With DFT-HSE06, we obtain for Sc5BiTe4 in Immm a theoretical band gap of 0.00 eV.
Calculations on Ca2LaInSe4 in P2/m with r2SCAN0 yield a theoretical band gap of 1.17 eV.
Calculations on Ca2Co3O8 in C2/m with N12 yield a theoretical band gap of 0.00 eV.
With DFT (LDA), we obtain for the Y3Pd (100) surface in Pnma (t_film = 7.0 Å) a theoretical band gap of 0.00 eV. Experimentally, bulk Y3Pd (Pnma) has a band gap of 0 eV (metallic, no gap).